Computed values

## In2AlAs3 (P3m1, trigonal)
PBE results
remark: doubtful: the gap is so narrow that the bands may be crossed or inverted
calculated bandgap energy: 0.10 eV

## BiSbCl (Cm, monoclinic)
LDA results
remark: doubtful: the gap is so narrow that the bands may be crossed or inverted
calculated bandgap energy: 0.08 eV

## ordered AlSe0.5S0.5 (P-6m2, hexagonal), (0001) biaxial strain, ε = -1.5%
GW (G0W0@PBE) results
calculated bandgap energy: 2.19 eV

## ordered PbTe0.5S0.5 (R-3m, rhombohedral), lattice parameters set to In2TeS values
LDA (VWN) results
remark: doubtful: the gap is so narrow that the bands may be crossed or inverted
calculated bandgap energy: 0.02 eV

## TiSeTe (P-3m1), +2% biaxial strain in the (0001) plane, other dimensions held
LDA results
calculated bandgap energy: 0.00 eV

## Pb5S3Te2 (I4/mmm), -0.75% biaxial strain in the (110) plane
rev-vdW-DF2 results
calculated bandgap energy: 0.17 eV

## lead metastannate (Amm2, orthorhombic)
GW (G0W0@PBE) results
calculated bandgap energy: 2.08 eV
observed: PbSnO3 (Fd-3m): band gap 2.8 eV (powder, UV-vis diffuse reflectance)

## arsenic pentafluoride (I4/m, tetragonal)
GW (G0W0@PBEsol) results
calculated bandgap energy: 8.16 eV

## RbKNb2O6 (P4/mmm, tetragonal), uniaxial strain ε = -0.8% along [001]
r²SCAN results
calculated bandgap energy: 1.90 eV

## PdCuIr4 (P4/mmm, tetragonal)
PBE results
calculated bandgap energy: 0.00 eV

## Ga2Al3P3As2 (R3m), -0.75% biaxial strain in the (0001) plane
PBE results
calculated bandgap energy: 1.19 eV

## 1T-platinum(IV) sulfide, lattice parameters set to PtSe2 values
HSE06 results
calculated bandgap energy: 0.66 eV
observed: unstrained PtS2 (P-3m1): band gap 0.7 eV (powder, quoted from Hulliger)

## sodium lutetium sulfide (R-3m, rhombohedral), lattice parameters set to NaSmS2 values
r²SCAN results
calculated bandgap energy: 2.91 eV

## WTiS2Te2 (P3m1, trigonal)
HSE06 results
calculated bandgap energy: 0.00 eV

## WSnS2Te2 (P-6m2, hexagonal)
rSCAN results
calculated bandgap energy: 0.00 eV

## lead diselenite (P21/c, monoclinic), -1.5% strain along [010], no Poisson relaxation
HSE06@PBE results
calculated bandgap energy: 4.45 eV